HSE06+D3(BJ) run on As4Te5 [#11] finished: average volume per atom = 30 A^3/atom
optPBE-vdW run on NiInGe [#216] finished: average volume per atom = 18 A^3/atom
MACE-MPA-0 (machine-learned potential) run on NbRuIrCu [#47] finished: average volume per atom = 14 A^3/atom
PBEsol run on BSiPN4 [#146] finished: average volume per atom = 12 A^3/atom
N12 run on zinc(II) oxide [#160] finished: average volume per atom = 12 A^3/atom; vs observed: ZnO (P63mc): volume = 11.80 Å³/atom (diffraction)
MACE-MPA-0 (machine-learned potential) run on ZrCoZn [#63], ε_[001] = +0.8%, uniaxial finished: average volume per atom = 16 A^3/atom
PET-OMAD-S (machine-learned potential) run on half-Heusler HfPtGe, ε_[001] = +1.2%, uniaxial finished: average volume per atom = 19 A^3/atom
optPBE-vdW run on Ta2WTi2C5 [#156] finished: average volume per atom = 11 A^3/atom
HSE06+D3 run on TeAsCl [#186], ε_[1-100] = +2.4%, uniaxial finished: average volume per atom = 27 A^3/atom
LDA run on K2Na2SSe [P4mm] finished: average volume per atom = 25 A^3/atom
HSE12 run on La6As2PSb3 [C2/m] finished: average volume per atom = 32 A^3/atom
N12 run on LaAuO2 [R-3m], +0.5% biaxial strain in the (0001) plane finished: average volume per atom = 19 A^3/atom
TM run on Zr3TaC [#221] finished: average volume per atom = 19 A^3/atom
r2SCAN run on Pt8AgAu [#10] finished: average volume per atom = 16 A^3/atom
r2SCAN+D3(BJ) run on CNH6F [#160], ε_biax = +0.5% in the (0001) plane finished: average volume per atom = 8 A^3/atom
vdW-DF3-opt1 run on ordered Mg0.25Zn0.75Te [#6] finished: average volume per atom = 29 A^3/atom